DFT results

1. CuZrSe<sub>2</sub> [P-3m1], keeping the LiZrSe<sub>2</sub> lattice: r²SCAN-L density of states within about 0.2 eV of the Fermi level 0.453 states/eV per atom, mean Fermi velocity 4.598 10⁵ m/s
2. Y<sub>2</sub>Co<sub>2</sub>In [Immm], keeping the Y<sub>2</sub>Ir<sub>2</sub>In lattice: hybrid DFT (HSE06) density of states within about 0.2 eV of the Fermi level 0.352 states/eV per atom, spin polarisation near the Fermi level -9.25 %, largest spin moment on one atom 1.919 μB
3. LaYCu<sub>2</sub>Ga<sub>6</sub> [Amm2]: MACE-MPA-0 (machine-learned potential) volume 18.8 Å³ per atom
4. B20 cobalt monosilicide [P2<sub>1</sub>3], under uniaxial strain of +1.2% in the [110] direction: DFT (r2SCAN) (remark: without LO-TO splitting) highest zone-center phonon 442 cm⁻¹; vs measured: unstrained CoSi (P213): highest zone-centre phonon 420 cm⁻¹ (single crystal, infrared reflectivity)
5. Ta<sub>2</sub>WTiC<sub>4</sub> [Cmmm]: LAK density of states within about 0.2 eV of the Fermi level 0.291 states/eV per atom
6. Zr2AuZn [Pmmm]: DFT (PBEsol) lattice constant a 3.084 Å, lattice constant b 4.020 Å, lattice constant c 5.927 Å, density 10.05 g/cm³, mean distance to the nearest neighbour 2.926 Å
7. Lu2CuAl3 [P3m1]: DFT (r2SCAN) density of states within about 0.2 eV of the Fermi level 0.371 states/eV per atom, Drude plasma energy (mean over directions) 3.342 eV, Drude plasma energy (in the basal plane) 3.849 eV, Drude plasma energy (along c) 1.968 eV, resistivity times mean free path, ρλ (mean over directions) 23.50 10⁻¹⁶ Ω m², resistivity times mean free path, ρλ (in the basal plane) 18.63 10⁻¹⁶ Ω m²
8. BaSrAlTaO<sub>6</sub> [F-43m]: DFT-LDA electron effective mass 0.76 electron masses
9. TlCdFBr<sub>2</sub> [P2<sub>1</sub>/m]: TASK (remark: doubtful) hole mass (harmonic mean over directions) 1.446 m_e
10. ruthenium sesquisilicide (Ru<sub>2</sub>Si<sub>3</sub>) [P6<sub>3</sub>/mmc]: hybrid DFT (HSE06) density of states within about 0.2 eV of the Fermi level 0.396 states/eV per atom
11. ZnCdTe<sub>2</sub> [Pmc2<sub>1</sub>]: DFT (PBEsol) (remark: without LO-TO splitting) highest zone-center phonon 179 cm⁻¹
12. LiBaTlSb<sub>2</sub> [I-4m2]: PBEsol+D3(BJ) density of states within about 0.2 eV of the Fermi level 0.193 states/eV per atom